Compound & Space group & Method & Cell volume per atom [Å3/atom] & measured \\
\hline
CuPd$_4$O$_8$ & R3m & DFT (r2SCAN) & 12.4 & - \\
CsRb$_3$Ca$_2$H$_8$ & Amm2 & hybrid DFT (HSE06) & 22.0 & - \\
FeAu$_3$Al$_2$ & P4/mmm & DFT (PBEsol) & 15.3 & - \\
Cd2ZnSSe2 & Cmc21 & DFT (PBEsol) & 24.8 & - \\
CaNiO & P4$_2$/mmc & MACE-MPA-0 (machine-learned potential) & 16.2 & - \\
V$_{16}$ON & Cmmm & r²SCAN+D3(BJ) & 12.2 & - \\
Cs$_3$RbKNaAs$_2$ & P3m1 & PET-OMat-S (machine-learned potential) & 43.5 & - \\
UReB$_4$ & Cmmm & DFT (PBEsol) & 10.0 & - \\
SnGeSeTe & Cc & DFT (PBEsol) & 27.0 & - \\
Ti3Co3Ni2Al2 & C2/m & DFT (r2SCAN) & 12.4 & - \\
Cd$_4$TeS$_2$Se & Cm & OFR2 & 27.9 & - \\
ZrTa2C & Cmmm & DFT (r2SCAN) & 16.3 & - \\
BeZnS$_2$ & Cm & DFT (PBEsol) & 16.7 & - \\
Co & P6/mmm & DFT-LDA & 10.2 & Co (Fm-3m): volume = 11.13 Å³/atom (diffraction) \\
ZnIn$_2$SeS$_3$ & Cm & DFT (PBEsol) & 24.2 & - \\
Zr$_5$CdPb$_3$ & P6$_3$/mcm & DFT (r2SCAN) & 22.8 & - \\